PbTeO3 (C2/c): theory against experiment

Volume
- expt.: 17.46 Å³/atom (295 K, diffraction)
- calculated, r2SCAN: 18.19 Å³/atom